Calculated properties

| Formula | Symmetry | Case | Theory | Remark | Result | experimental value |
|---|---|---|---|---|---|---|
| In2Al2NAs3 | Pmm2, no. 25 | uniaxial ε_[001] = +2%, ε_⊥ = 0 | r2SCAN | - | mean density of states in a window of roughly ±0.2 eV centred on E_F 0.022 states/eV per atom; strain-induced change in total energy 2.606 meV/atom; uniaxial normal stress (compression negative) 2.049 GPa | - |
| Cd2Hg2ZnSe3S2 | Cm, no. 8 | (100) in-plane biaxial strain of +2% | PET-OMat-S (machine-learned potential) | - | mean atomic volume 27.9 Å3/atom | - |
| NaGaS2 | I-42d | - | SCAN | - | mean atomic volume 22.8 Å3/atom | - |
| ZrV2N | P4/nmm, no. 129 | - | HSE06 | - | mean atomic volume 12.8 Å3/atom | - |
| Pb4SSeTe2 | Imma, no. 74 | Imma ordering, 46% unlike pairs | HSE06 | - | E_form -0.51 eV atom⁻¹ | - |
| Ti2TaCo | I4/mmm, no. 139 | - | PBEsol | - | mean atomic volume 14.8 Å3/atom | - |
| Ti2S3Se | P3m1 | - | PBEsol+DMFT | - | maximum long-time d-shell magnetic moment in the paramagnetic phase 0.091 Bohr magnetons; maximum short-time (τ = 0) d-shell moment 1.476 Bohr magnetons; quasiparticle mass enhancement 1.070 | - |
| FeIr2Co | Pmmn | - | PET-OMat-S (machine-learned potential) | - | min. optical phonon freq. at Γ (imag. as negative) 112.3 cm^-1 | - |
| HfTaTi2O8 | C2/m, no. 12 | (001) in-plane biaxial strain of +3% | r2SCAN | - | mean density of states in a window of roughly ±0.4 eV centred on E_F 0.230 states/eV per atom; spin polarisation near the Fermi level 87.84 %; maximum spin magnetic moment on a single atom 0.437 Bohr magnetons; strain-induced change in total energy 20.61 meV/atom; mean in-plane stress σ_∥ (positive = tensile) 9.749 GPa | - |
| MgLa2CoO6 | R-3, no. 148 | uniaxially strained by -0.8% along [0001] | SOGGA11 | - | mean atomic volume 11.4 Å3/atom | - |
| SiP | Pnnm, no. 58 | P = 8 GPa | r2SCAN | - | mean atomic volume 16.2 Å3/atom | SiP (Cmc21) at ambient pressure: volume 20.64 Å³/atom (293 K, diffraction) |
| Y2Sc2O | P4/mmm, no. 123 | P = 6 GPa | r²SCAN-L | - | mean atomic volume 20.1 Å3/atom | - |
| La2Ni2Au | Cmmm | - | PBEsol | - | mean atomic volume 20.6 Å3/atom | - |
| MgZnS2 | P3m1, no. 156 | - | PBEsol | - | mean atomic volume 20.9 Å3/atom | - |
| L10 NiFe | P4/mmm, no. 123 | strained +1.12% in shear between [100] and [001] | OFR2 | - | mean density of states in a window of roughly ±0.2 eV centred on E_F 0.589 states/eV per atom; average v_F 5.024 10⁵ m/s; spin polarisation near the Fermi level -42.88 %; maximum spin magnetic moment on a single atom 2.650 Bohr magnetons; strain-induced change in total energy 0.841 meV/atom; σ_shear 1.551 GPa | unstrained Fe0.5Ni0.5 (alloy, Fm-3m): ordered moment 2.54 μB (single crystal, for Fe, 300 K, disordered, neutron scattering) |
| YLu2Sc3Pd6 | Immm, no. 71 | uniaxially strained by +1% along [001] | PET-OMat-S (machine-learned potential) | - | strain-induced change in total energy 0.509 meV/atom; uniaxial normal stress (compression negative) 0.828 GPa | - |
| Pd2Pt4Ge3 | Amm2 | -1% uniaxial strain along [010] | optB86b-vdW | - | mean density of states in a window of roughly ±0.2 eV centred on E_F 0.237 states/eV per atom | - |
| Mg4ScAlO7 | P63/mmc | - | r2SCAN | - | mean atomic volume 11.2 Å3/atom | - |
| In2GaTe2S | P4mm, no. 99 | - | HSE06+D3(BJ) | - | theoretical bandgap energy 0.00 eV | - |
| Ca2LaPt2PdPb3 | Amm2 | - | r2SCAN | without LO-TO splitting | highest Γ-point phonon frequency 182 cm^-1 | - |
| Zn3CdS2Se2 | R-3m, no. 166 | - | MACE-MPA-0 (machine-learned potential) | - | Hill shear modulus 21.84 GPa; isotropic Young's modulus in the Voigt–Reuss–Hill (VRH) scheme 59.47 GPa; elastic stiffness coefficient c11 97.03 GPa; elastic stiffness coefficient c12 68.58 GPa; elastic stiffness coefficient c13 47.96 GPa; elastic stiffness coefficient c33 122.2 GPa | - |
| Sr2GeO4 | Cmce, no. 64 | lattice fixed to that of Sr2SnO4 | PBEsol | - | Hill shear modulus 46.66 GPa; isotropic Young's modulus in the Voigt–Reuss–Hill (VRH) scheme 107.2 GPa; isotropic Poisson ratio (VRH) 0.149; polycrystalline P-wave velocity 4.761 km s⁻¹; polycrystalline transverse sound velocity 3.059 km s⁻¹; Θ_D (elastic) 407.0 K | - |
| TlLiHgTe2 | I-4m2, no. 119 | - | LDA | - | mean atomic volume 27.3 Å3/atom | - |
| W2CoPd4Cu | P4/mmm | - | r2SCAN | - | theoretical bandgap energy 0.00 eV | - |